formula, symmetry, case, functional, result, experimental value
lithium cyanide, Pnma, under +3.6% shear between [001] and [010], r2SCAN0, calculated minimum direct band gap 8.444 eV, -
Al2BAs3, Imm2, -, GW (G0W0@r2SCAN), calculated minimum direct band gap 1.830 eV, -
Ge2SiN4, I-42d, uniaxially strained by +2% along [001], TPSS, calculated minimum direct band gap 2.940 eV, -
Cd3Mg2Se3Te2, R3m, "-4.5% (10-10) biaxial strain, out-of-plane dimension fixed", HSE06, calculated minimum direct band gap 1.222 eV, -
ZnCd2O2Cl2, C2/m, -, HSE06, calculated minimum direct band gap 3.152 eV, -
orthorhombic bismuth orthotantalate, -, -, HSEsol, calculated minimum direct band gap 4.358 eV; median optical excitation energy 7.381 eV, "BiTaO4 (P-1): band gap = 3.06 eV (powder, UV-vis diffuse reflectance)"
Rb2Sn2SbBi, P3m1, -, HSE06, calculated minimum direct band gap 0.424 eV, -
bismuthyl fluoride, R-3m, -, r2SCAN0, calculated minimum direct band gap 5.573 eV, BiOF (P4/nmm): band gap = 3.4 eV
RuIn3, P42/mnm, -, r2SCAN, calculated minimum direct band gap 0.769 eV, -
CsO2Cl, Cmcm, (100) plane strained biaxially by +1.5%, mTASK, calculated minimum direct band gap 4.919 eV, -
lutetium(III) phosphate, I4_1/a, -, r2SCAN, calculated minimum direct band gap 6.594 eV, LuPO4 (I41/amd): band gap = 8.27 eV (approximate value)
KMg4Bi3, R-3m, -, HSEsol, calculated minimum direct band gap 0.437 eV, -
Cs6H4ClF, C2/m, -, GW (G0W0@r2SCAN), calculated minimum direct band gap 5.185 eV, -
Ga4InP2As3, Imm2, -, r2SCAN+rVV10, calculated minimum direct band gap 0.982 eV, -
BaLaCuS2Se, Cmcm, +1.5% biaxial strain in the (100) plane, HSE06, calculated minimum direct band gap 2.264 eV, -
hafnium(IV) sulfide, Pa-3, -, HSEsol, calculated minimum direct band gap 1.402 eV, -
C4H8N3O4As, P1, on the lattice of C4H8N3O4P, B3PW91, calculated minimum direct band gap 5.063 eV, -
V2TiSrO8, P-3m1, -, HSE06, calculated minimum direct band gap 3.808 eV, -
GaScN2, Cm, with the lattice vectors of ScAlN2, B3LYP, calculated minimum direct band gap 2.400 eV, -
Zn6MgSe5Te2, R3m, (0001) plane strained biaxially by +1.6%, HSE06, calculated minimum direct band gap 1.330 eV, -
HgAg2SiS3Te, Cm, -, r2SCAN, calculated minimum direct band gap 0.732 eV, -
CuGaSeS, P-4, -, HSE06, calculated minimum direct band gap 1.780 eV, CuGaSeS (I-42d): optical gap = 1.92 eV (absorption)
AlCd2NaTe4, I-42m, -, HSE06, calculated minimum direct band gap 2.000 eV; hole effective mass (harmonic mean over directions) 0.360 m_0, -
Al3GaBP5, R3m, -, HSE06, calculated minimum direct band gap 1.877 eV, -